First-principles data

TPSS gives hexagonal ZrO (P = 20 GPa) a cell volume per atom of 11.9 Å3/atom. Experiment gives ZrO (Fm-3m) at ambient pressure a volume of 12.33 Å³/atom (diffraction). GFN1-xTB (tight binding) predicts that IrRu8 [I4/mmm, tetragonal] has a cell volume per atom of 14.1 Å3/atom. PBEsol predicts that PuGa2 [P6/mmm, hexagonal] ((11-20) plane strained biaxially by +2.25%) has a cell volume per atom of 19.7 Å3/atom. PET-MAD-S 1.6 (machine-learned potential) predicts that BaAu2AlSn [P4/nmm, tetragonal] (P = 0.5 GPa) has a cell volume per atom of 24.4 Å3/atom. r2SCAN predicts that ordered Ge0.875Si0.125 [Cm, monoclinic] has a cell volume per atom of 22.4 Å3/atom. PBEsol gives CdSnSTe [P21/m, monoclinic] a cell volume per atom of 25.1 Å3/atom. PBEsol gives ZrFeCo4 [F-43m, cubic] a cell volume per atom of 12.2 Å3/atom. r2SCAN gives NaAuTe2 [C2/m] (-1% biaxial strain in the (001) plane) a cell volume per atom of 31.3 Å3/atom. EAM (force field) predicts that A15 Zr3Au ((111) plane strained biaxially by -1.5%) has a cell volume per atom of 23.0 Å3/atom. Experiment gives unstrained Zr3Au (Pm-3n) a volume of 20.64 Å³/atom (diffraction). r2SCAN gives ordered Hf2In0.5Ga0.5 [Cmmm, orthorhombic] a cell volume per atom of 20.8 Å3/atom. HSE06+D3 predicts that ordered Ga0.5Al0.5Se0.875S0.125 [P3m1, trigonal] ((0001) plane strained biaxially by +1.5%) has a cell volume per atom of 25.3 Å3/atom. vdW-DF-cx predicts that F [I4/m, tetragonal] (P = 2 GPa) has a cell volume per atom of 13.4 Å3/atom. GFN1-xTB (tight binding) gives ordered Ga0.25Al0.75P0.5As0.5 [Amm2, orthorhombic] ((010) plane strained biaxially by -1.6%) a cell volume per atom of 21.4 Å3/atom. PBEsol predicts that InHf3Bi5 [P6/mmm, hexagonal] has a cell volume per atom of 29.9 Å3/atom. PBEsol gives PtCuO4 [I41md] a cell volume per atom of 10.2 Å3/atom. r2SCAN gives Pb3SnO [Pm-3m, cubic] a cell volume per atom of 25.7 Å3/atom.